First-principles data

LiInSnO4 (Pmc21) / MACE-MPA-0 (machine-learned potential) (remark: without LO-TO splitting) / highest-frequency Γ mode without LO–TO splitting: 646 1/cm
MnP-type PdSi (Pnma) / DFT-PBE / enthalpy of formation: -0.54 eV/atom [experimental value: formation enthalpy -57.8 kJ/mol, or -0.3 eV/atom]
SnSi3C4 (P-43m, cubic), under 8 GPa / HSE06@PBE / computed smallest direct gap: 2.576 eV
V3Mn3Pb2 (Pm, monoclinic) / MACE-MPA-0 (machine-learned potential) / Hill shear modulus: 39.90 GPa / modulus of elasticity (Hill average): 103.0 GPa
CdHgSeTe (I-4m2, tetragonal) / DFT-PBE / average volume per atom: 33.5 Å3/atom
InGa6Sb7 (R3m, rhombohedral), uniaxial strain ∥ [11-20]: -1% / DFT-PBE / computed bandgap energy: 0.00 eV
ScNi2Si3 (I4/mmm, tetragonal) / DFT-PBE / unit-cell parameter a: 3.799 Å / unit-cell parameter c: 23.72 Å
NiCuAl2 (P-6m2), on the lattice of AgCuAl2 / rSCAN / density of states within about 0.2 eV of the Fermi energy: 0.406 states/eV per atom
CaPbTe2 (P4/mmm, tetragonal), (001)-plane biaxial strain: +0.8% / DFT-PBE / lowest Γ-point phonon frequency excluding acoustic modes (imaginary reported as negative): 25.33 1/cm
Mn2ZnTe3 (P-3m1, trigonal) / DFT-PBE / density of states within about 0.2 eV of the Fermi energy: 0.447 states/eV per atom / spin polarization near E_F: 11.04 % / max. atomic spin moment m_s: 4.173 μ_B
CaFe2P2 (I4/mmm, tetragonal) / DFT-PBE / density of states within about 0.2 eV of the Fermi energy: 0.426 states/eV per atom
fct CoPt / DFT-PBE / magnetic moment per atom: 1.14 Bohr magnetons per atom [experimental value: net moment 1.2 μB/atom]
Y2ScGaN4 (R3m, rhombohedral) / MACE-MPA-0 (machine-learned potential) (remark: without LO-TO splitting) / highest-frequency Γ mode without LO–TO splitting: 567 1/cm
Fe7Co (C2/m), +1.5% uniaxial strain along [001] / MACE-MPA-0 (machine-learned potential) / ΔE vs. the undeformed cell: 2.608 meV atom⁻¹ / uniaxial stress (tension positive): 4.667 GPa
Pb2ZnSe2Te (Immm, orthorhombic) / PET-OMat-S (machine-learned potential) (remark: without LO-TO splitting) / highest-frequency Γ mode without LO–TO splitting: 118 1/cm
Sn8SiC (Imm2, orthorhombic) / DFT (LDA) / density of states within about 0.2 eV of the Fermi energy: 0.202 states/eV per atom / Hill shear modulus: 29.05 GPa / modulus of elasticity (Hill average): 74.60 GPa / polycrystalline Poisson's ratio ν (Hill average): 0.284 / empirically predicted hardness H_V: 4.386 GPa / longitudinal wave speed c_L in a polycrystal: 4.011 km s⁻¹
GeYSbS4 (I-4m2, tetragonal) / DFT (LDA) / average volume per atom: 22.0 Å3/atom
AlCu (P63/mmc, hexagonal), in the unit cell of SnCu / DFT-PBE (remark: without LO-TO splitting) / highest-frequency Γ mode without LO–TO splitting: 201 1/cm
rock salt zirconium(IV) carbide / DFT-PBE / density of states within about 0.2 eV of the Fermi energy: 0.152 states/eV per atom / Fermi velocity averaged over the Fermi surface: 5.634 10⁵ m/s
full-Heusler VMn2Al / DFT-PBEsol (remark: doubtful) / density of states within about 0.2 eV of the Fermi energy: 0.720 states/eV per atom / Fermi velocity averaged over the Fermi surface: 2.239 10⁵ m/s / spin polarization near E_F: -90.74 % / Hill shear modulus: 109.1 GPa / modulus of elasticity (Hill average): 278.4 GPa / elastic stiffness coefficient c11: 318.0 GPa
Ga2PAs (P3m1, trigonal), (10-10)-plane biaxial strain: -3% / PBE+D3 / lowest Γ-point phonon frequency excluding acoustic modes (imaginary reported as negative): 52.90 1/cm
YSc3Al2N6 (Cm, monoclinic), uniaxial strain ∥ [001]: -1.5% / DFT-PBE / directionally averaged hole effective mass (harmonic mean): 0.464 mₑ / ΔE vs. the undeformed cell: 1.727 meV atom⁻¹ / uniaxial stress (tension positive): -3.084 GPa
SnSi5C6 (P3m1) / GFN1-xTB (tight binding) / conduction-band effective mass: 0.74 mₑ
Nb2O5 (diniobium pentoxide) (I4/mmm, tetragonal) / DFT-PBEsol / unit-cell parameter a: 5.226 Å / unit-cell parameter c: 9.606 Å / density: 3.365 g/cm^3 / ⟨d_NN⟩: 1.904 Å / min. NN distance for Nb: 1.884 Å [experimental value: Nb2O5 (phase not stated): density 4.47 g/cm³]